First-principles data

Experiment gives undoped Rb2SnCl6 (Fm-3m) an optical gap of 4.42 eV (powder, diffuse reflectance). Calculations on Al substituting for Sn in vacancy-ordered double perovskite Rb2SnCl6 (space group Fm-3m) (1 in 4) with PBEsol yield a computed largest gap near EF of 2.411 eV and a computed occupied-unoccupied gap of 0.000 eV.
As measured, Al2O3 (C2/m) has a band gap of 7.4 eV (θ). Calculations on theta-alumina with vdW-DF-C09 yield a computed largest gap near EF of 4.574 eV and a computed occupied-unoccupied gap of 4.574 eV.
As measured, In0.5Ga0.5P (R3m) has a band gap of 1.85 eV (CuPt-ordered, 298 K, ordered alloy, smallest gap observed). Calculations on CuPt-type In₀.₅Ga₀.₅P with PW91 yield a computed largest gap near EF of 0.724 eV and a computed occupied-unoccupied gap of 0.724 eV.
Calculations on a neutral Li antisite on the Mn site in lithium manganese(III) oxide (space group P2/c) (simulation box of 32 atoms) with PBE yield a computed largest gap near EF of 0.318 eV and a computed occupied-unoccupied gap of 0.318 eV.
As measured, FeSbTa (F-43m) has a band gap of 0.53 eV (room-temperature FTIR reflectance). With r2SCAN, we obtain for half-Heusler FeSbTa (space group F4̄3m) a computed largest gap near EF of 1.081 eV and a computed occupied-unoccupied gap of 1.081 eV.
Calculations on calcite-type zinc carbonate with PBEsol yield a computed largest gap near EF of 3.607 eV and a computed occupied-unoccupied gap of 3.607 eV.
When undoped LiGaSe2 (I-42d) is measured, the band gap is 3.4 eV (powder, optical band gap). Calculations on a Zn-for-Li substitution in chalcopyrite lithium gallium selenide (sublattice concentration 1/8) with AM05 yield a computed largest gap near EF of 1.751 eV and a computed occupied-unoccupied gap of 0.000 eV.
As measured, unstrained BP (F-43m) has a band gap of 2.1 eV (indirect). With GFN1-xTB (tight binding), we obtain for boron phosphide (space group Imm2) (biaxially strained by -1.2% in the (110) plane) a computed largest gap near EF of 1.784 eV and a computed occupied-unoccupied gap of 1.784 eV.
When undoped WO3 (phase not stated) is measured, the band gap is 2.8 eV (orthorhombic). Calculations on a H-for-O substitution in cubic tungsten trioxide (sublattice concentration 1/24) with PBE yield a computed largest gap near EF of 0.573 eV and a computed occupied-unoccupied gap of 0.000 eV.
In experiments on undoped MgTe (β, wurtzite, P63mc), the band gap is 3.49 eV (direct). Calculations on an In-for-Mg substitution in wurtzite magnesium telluride (sublattice concentration 1/18) with HSE06 yield a computed largest gap near EF of 1.641 eV, a computed occupied-unoccupied gap of 0.267 eV and a max. atomic spin moment ms of 0.246 μB.
Calculations on a neutral vacant In site (site 1 of 2) in Al₄In₄N₁₂ScY₃ (space group P3m1) (simulation box of 24 atoms) with HSE03 yield a computed largest gap near EF of 1.815 eV, a computed occupied-unoccupied gap of 0.000 eV and a max. atomic spin moment ms of 0.351 μB.
With HSE06@PBE, we obtain for a F-for-S substitution (site 2 of 2) in aluminum thiophosphate (space group P222) (sublattice concentration 1/16) a computed largest gap near EF of 1.844 eV, a computed occupied-unoccupied gap of 1.558 eV, a net spin magnetisation per cell of 1 μB and a max. atomic spin moment ms of 0.201 μB.
With HSE06@PBE, we obtain for ordered Hf₀.₅Zr₀.₅O₂ (space group P4̄m2) (biaxially strained by -0.75% in the (001) plane) a computed largest gap near EF of 6.353 eV and a computed occupied-unoccupied gap of 6.353 eV.
Calculations on CdZnO2 (space group P3m1) with HSE06+D4 yield a computed largest gap near EF of 1.495 eV and a computed occupied-unoccupied gap of 1.495 eV.
With PBE, we obtain for a neutral vacant Al site (site 2 of 2) in AlGaInN₃ (space group P3m1) (simulation box of 36 atoms) (remark: doubtful: the moment doesn't fit the electron count, so bands are partly filled on this k-mesh) a computed largest gap near EF of 0.496 eV and a computed occupied-unoccupied gap of 0.000 eV.
When undoped Si3N4 (amorphous) is measured, the band gap is 5.0 eV (298 K). With AM05, we obtain for neutral Li at an interstitial site in beta-silicon nitride (simulation box of 42 atoms) a computed largest gap near EF of 4.116 eV and a computed occupied-unoccupied gap of 0.000 eV.
With HSE03, we obtain for a Si-for-Ge substitution (site 2 of 2) in Ge₂HfO₈Zr (space group I4̄) (sublattice concentration 1/4) a computed largest gap near EF of 5.676 eV and a computed occupied-unoccupied gap of 5.676 eV.
With PBEsol, we obtain for a neutral Hf antisite on the Zr site in Ba₂HfO₆Zr (space group P4/mmm) (simulation box of 40 atoms) a computed largest gap near EF of 3.287 eV and a computed occupied-unoccupied gap of 3.287 eV.
When unstrained GaS (P63/mmc) is measured, the band gap is 2.5 eV. With LDA, we obtain for 2H-gallium(II) sulfide (biaxially strained by +0.8% in the (0001) plane) a computed largest gap near EF of 1.353 eV and a computed occupied-unoccupied gap of 1.353 eV.
Experiment gives undoped CsIO3 (R3m) a band gap of 4.2 eV (powder). Calculations on a neutral O vacancy in CsIO3 (space group R3m) (35-atom cell) with HSE06 yield a computed largest gap near EF of 3.076 eV and a computed occupied-unoccupied gap of 3.076 eV.
In experiments on CdTe (P63mc), the band gap is 1.47 eV (film, UV-Vis absorption). Calculations on a Br-for-Te substitution in wurtzite cadmium telluride (space group P6₃mc) (sublattice concentration 1/18) with r2SCAN yield a computed largest gap near EF of 1.071 eV and a computed occupied-unoccupied gap of 0.000 eV.
Calculations on Pb₃Se₂Te (space group C2/m) with HSE06 yield a computed largest gap near EF of 0.886 eV and a computed occupied-unoccupied gap of 0.886 eV.
With PBE0@PBE, we obtain for Cd4S3Se (space group P3m1) a computed largest gap near EF of 2.394 eV and a computed occupied-unoccupied gap of 2.394 eV.
Calculations on P substituting for Ge in GeSi2 (space group P-3m1) (under +1% of biaxial strain in the (0001) plane ({111} on the underlying cubic axes), 1 in 8) with PBE yield a computed largest gap near EF of 0.499 eV and a computed occupied-unoccupied gap of 0.000 eV.
With PBE, we obtain for a neutral vacant O site (next to 3 Sn) in ordered Sn₀.₇₅Si₀.₂₅O₂ (space group Cmmm) (simulation box of 24 atoms) a computed largest gap near EF of 1.139 eV and a computed occupied-unoccupied gap of 1.139 eV.
With LDA, we obtain for neutral Ne at an interstitial site in half-Heusler NiSbY (simulation box of 24 atoms) a computed largest gap near EF of 0.221 eV and a computed occupied-unoccupied gap of 0.221 eV.
When undoped AlP (F-43m) is measured, the band gap is 2.45 eV (300 K, indirect). Calculations on a Se-for-P substitution in wurtzite aluminum phosphide (space group P6₃mc) (sublattice concentration 1/18) with PBE+D3(BJ) yield a computed largest gap near EF of 1.947 eV and a computed occupied-unoccupied gap of 0.000 eV.
Calculations on a neutral Pt-on-S antisite (site 4 of 4) in SnPtS4 (space group P3m1) (24-atom cell) with PBE yield a computed largest gap near EF of 0.311 eV and a computed occupied-unoccupied gap of 0.311 eV.
Calculations on a neutral vacant Si site in lithium metasilicate (space group Cmc2₁) (simulation box of 36 atoms) with PBE0@PBE yield a computed largest gap near EF of 3.896 eV, a computed occupied-unoccupied gap of 3.241 eV, a net spin magnetisation per cell of 2 μB and a max. atomic spin moment ms of 0.560 μB.
When Al2GaN3 (alloy, P63mc) is measured, the band gap is 4.87 eV (film, optical transmittance and reflectance). Calculations on a Hg-for-Ga substitution in Al₂GaN₃ (space group P3m1) (sublattice concentration 1/4) with SCAN yield a computed largest gap near EF of 1.726 eV and a computed occupied-unoccupied gap of 0.000 eV.
With PBEsol, we obtain for a Ti-for-vanadium substitution (8-fold site) in γ-LiO₅V₂ (sublattice concentration 1/8) a computed largest gap near EF of 1.868 eV and a computed occupied-unoccupied gap of 0.138 eV.
With PBE0@PBE, we obtain for ordered Ge₀.₂₅Si₀.₇₅O₂ (space group C2) a computed largest gap near EF of 7.711 eV and a computed occupied-unoccupied gap of 7.711 eV.